DFT results

| Compound | Symmetry | System | Functional | Remark | Result | lab value |
|---|---|---|---|---|---|---|
| Ni3Sn4 | C2/m | - | BLYP | - | computed band-gap energy 0.00 eV | band gap = 0 eV (metallic, no gap) |
| CuHg2AlS4 (copper mercury aluminum sulfide) | #82 | - | PET-OMAD-S (machine-learned potential) | - | G_H 21.92 GPa; Hill Young's modulus E_H 59.60 GPa; elastic stiffness constant C11 89.03 GPa; elastic stiffness constant C12 63.20 GPa; elastic stiffness constant C13 61.93 GPa; elastic stiffness constant C33 84.62 GPa | - |
| OsPdAs (osmium palladium arsenide) | #216 | - | HSE06 | - | bulk modulus 225 GPa | - |
| Ca3GeO | Imma | - | HSE06 | - | computed smallest valence-to-conduction band gap at the same k-point 0.616 eV | optical gap = 0.8 eV (from a Tauc plot for a direct gap, at room temperature, by diffuse reflectance, on a pressed powder) |
| intermetallic LaTa2Ir2 | #139 | - | PBEsol | - | heat of formation -0.54 eV per atom | - |
| europium disilicide | #191 | - | HSE06 | not the ground state; doubtful: it relaxed to a cell whose proportions differ from the given one's by over 8% | magnetic moment 2.30 μB/atom | - |
| Ba3NF3 | #11 | - | HSE06 | - | volume 22.9 Å3/atom | - |
| AgHg2GaTe4 (silver mercury gallium telluride) | #121 | - | LDA | doubtful: it includes the strain energy of another functional's geometry | heat of formation -0.13 eV per atom | - |
| Mn2Pd3Cu | P4/mmm | - | PBEsol | - | unit-cell edge length a 2.791 Å; lattice constant c 10.47 Å; volumetric mass density 10.03 g/cc; mean nearest-neighbor separation 2.624 Å | - |
| TiSe2 | Pbca | - | MACE-MPA-0 (machine-learned potential) | - | lowest optical phonon frequency at Γ (imaginary shown as negative) 61.07 cm^-1 | - |
| Na3Sc2AlSb3H3 | #146 | - | r2SCAN | - | lowest optical phonon frequency at Γ (imaginary shown as negative) 43.25 cm^-1 | - |
| ScBiSe3 (scandium bismuth selenide) | #11 | - | r2SCAN | without LO-TO splitting | highest Γ-point phonon frequency 273 cm^-1 | - |
| Sr2MgBi2 | Cmc21 | - | PBEsol | - | heat of formation -0.81 eV per atom | - |
| ScMnAsO | #129 | (001)-plane biaxial strain: -0.5% | CHGNet 0.3.0 (machine-learned potential) | without LO-TO splitting | highest Γ-point phonon frequency 500 cm^-1 | - |
| intermetallic TiW3 | #129 | - | HSE06 | - | computed band-gap energy 0.00 eV | - |
| Sr3Sc2O6 (strontium scandium oxide) | #139 | (001)-plane biaxial strain: -1.2% | HSE06+BSE | - | lowest direct exciton binding energy 0.718 eV; refractive index at λ = 589 nm from the Bethe–Salpeter equation 1.978 | - |
| Hg3Zn2Se2Te3 | Imm2 | - | Stillinger-Weber (force field) | - | lowest optical phonon frequency at Γ (imaginary shown as negative) 32.56 cm^-1 | - |
| stannite CCoTS | - | - | r2SCAN+rVV10 | not the ground state | largest atomic spin magnetic moment 2.302 μB | - |
| Nb2CN | #51 | - | PBEsol+DMFT | - | highest long-lived on-site d-electron moment in the paramagnetic (PM) phase 0.101 μB; largest equal-time local magnetic moment of any d shell 1.639 μB; effective mass enhancement 1.075 | - |
| intermetallic Zr2Co2Cu | #71 | - | PET-OMat-S (machine-learned potential) | - | heat of formation -0.29 eV per atom | - |
| SrMoS4 | I41/a | - | LDA+U | - | Debye temperature from elastic constants 206.0 K | - |
| CaSnAs2 | I-42d | - | vdW-DF-cx | doubtful: it relaxed to a cell whose proportions differ from the given one's by over 8% | heat of formation -0.47 eV per atom | - |
| AgCu2VSe4 (silver copper vanadium selenide) | #111 | - | BLYP | - | average electron effective mass 3.07 m0 | - |
| ZrPt2Se4Te2 | #156 | - | optB88-vdW | - | heat of formation -0.65 eV per atom | - |
| CsRbS (cesium rubidium sulfide) | #194 | - | r2SCAN | - | average electron effective mass 0.32 m0 | - |
| Ni2GeO6 | C2/m | - | TM | - | direction-averaged hole mass m_h (harmonic mean) 2.555 m0 | - |
| intermetallic MgSc2In | #63 | - | PBEsol | - | Debye temperature from elastic constants 339.8 K | - |
| Cu2GaAlS4 | I-42m | - | HSE06 | - | computed band-gap energy 2.17 eV | - |
| intermetallic TaNiGa | #216 | - | PBEsol | - | volume 15.2 Å3/atom | - |
| Mg4SeTe3 | #65 | - | r2SCAN | - | volume 24.9 Å3/atom | - |
| Ga2TeS | R3m | at 1 GPa | LDA | - | computed band-gap energy 0.49 eV | - |
| ScInN2 (scandium indium nitride) | #156 | -1.5% strain applied along the [1-100] axis | AM05 | - | E_strain 1.469 meV atom⁻¹; uniaxial stress (tension positive) -2.037 GPa | - |